Simulation summary

formula, space group, theory, cell volume per atom [Å^3/atom], lab value
tetragonal Pd4Au3Ga, "I4/mmm, no. 139", r²SCAN, 16, -
orthorhombic Mg2CdS3, "Fdd2, no. 43", r²SCAN, 24, -
monoclinic Nb2PtTe6, "C2/m, no. 12", vdW-DF-cx, 26, -
Ge2S, Cmcm, r2SCAN+D4, 23, -
orthorhombic CaNb2O6, "Pbcn, no. 60", r²SCAN, 13, volume = 12.41 Å³/atom (diffraction)
trigonal LaNiTeO6, "P312, no. 149", r²SCAN, 13, -
Ni6PtSb, Fm-3m, GGA-PBEsol, 12, -
orthorhombic Li5Ti7O16, "Pnnm, no. 58", r²SCAN, 10, -